DFT results

Calculations on ordered In₀.₅Al₀.₅N (I4̄2d) (temperature: 300) with Boltzmann equation in the hybrid HSE06 yield a κ_l,avg (HSE06, T = 300 K) of 59.0 W/(m K), a min. principal κ_L (300 K, BTE, HSE06) of 54.43 W/(m K), a ratio of κ_L along the most conductive direction to that along the least conductive at 300 K (Boltzmann transport, HSE06) of 1.12, a mean relative phonon linewidth at 300 K (BTE, HSE06) of 0.40 % and a κ_C/(κ_P + κ_C) at 300 K (phonon BTE, HSE06) of 0.00 %.
Calculations on NiO (Fm-3m) (temperature: 300) with Boltzmann equation in the hybrid HSE06 (remark: without scattering by spins) yield a κ_l,avg (HSE06, T = 300 K) of 40.2 W/(m K), a min. principal κ_L (300 K, BTE, HSE06) of 40.22 W/(m K) and a ratio of κ_L along the most conductive direction to that along the least conductive at 300 K (Boltzmann transport, HSE06) of 1.00. Measurements on it find a thermal conductivity of 30 W/(m K) (300 K).
With Boltzmann equation in the hybrid HSE06, we obtain for Au₃Ge₂P₆Si₃ (I4̄3m) (temperature: 300) a κ_l,avg (HSE06, T = 300 K) of 0.50 W/(m K), a min. principal κ_L (300 K, BTE, HSE06) of 0.50 W/(m K), a ratio of κ_L along the most conductive direction to that along the least conductive at 300 K (Boltzmann transport, HSE06) of 1.00, a mean relative phonon linewidth at 300 K (HSE06) of 6.1 % and a κ_C/(κ_P + κ_C) at 300 K (phonon BTE, HSE06) of 46.00 %.
Calculations on Al₂GeO₉Ti₂ (C2/c) (temperature: 300) with Boltzmann equation in the hybrid HSE06 yield a κ_l,avg (HSE06, T = 300 K) of 5.5 W/(m K), a min. principal κ_L (300 K, BTE, HSE06) of 4.79 W/(m K), a ratio of κ_L along the most conductive direction to that along the least conductive at 300 K (Boltzmann transport, HSE06) of 1.31, a mean relative phonon linewidth at 300 K (BTE, HSE06) of 2.66 % and a κ_C/(κ_P + κ_C) at 300 K (phonon BTE, HSE06) of 19.96 %.
With Boltzmann equation in the hybrid HSE06, we obtain for CaSe₂Yb (R3̄m) (temperature: 300) a κ_l,avg (HSE06, T = 300 K) of 4.2 W/(m K), a min. principal κ_L (300 K, BTE, HSE06) of 3.63 W/(m K), a ratio of κ_L along the most conductive direction to that along the least conductive at 300 K (Boltzmann transport, HSE06) of 1.24, a mean relative phonon linewidth at 300 K (BTE, HSE06) of 1.15 % and a κ_C/(κ_P + κ_C) at 300 K (phonon BTE, HSE06) of 1.61 %.
Calculations on trirutile zinc antimonate (temperature: 300) with Boltzmann equation in the hybrid HSE06 yield a κ_l,avg (HSE06, T = 300 K) of 19.8 W/(m K), a min. principal κ_L (300 K, BTE, HSE06) of 19.74 W/(m K), a ratio of κ_L along the most conductive direction to that along the least conductive at 300 K (Boltzmann transport, HSE06) of 1.02, a mean relative phonon linewidth at 300 K (BTE, HSE06) of 1.04 % and a κ_C/(κ_P + κ_C) at 300 K (phonon BTE, HSE06) of 1.78 %.
With Boltzmann equation in the hybrid HSE06, we obtain for RuOsIr4Zn2Ga4Ge4 (Pnn2) (temperature: 300) (remark: k-mesh untested) a κ_l,avg (HSE06, T = 300 K) of 1.67 W/(m K).
With Boltzmann equation in the hybrid HSE06, we obtain for beryllium iodide (Pna2₁) (temperature: 300) a κ_l,avg (HSE06, T = 300 K) of 1.08 W/(m K), a min. principal κ_L (300 K, BTE, HSE06) of 0.80 W/(m K), a ratio of κ_L along the most conductive direction to that along the least conductive at 300 K (Boltzmann transport, HSE06) of 1.65, a mean relative phonon linewidth at 300 K (BTE, HSE06) of 2.10 % and a κ_C/(κ_P + κ_C) at 300 K (phonon BTE, HSE06) of 9.00 %.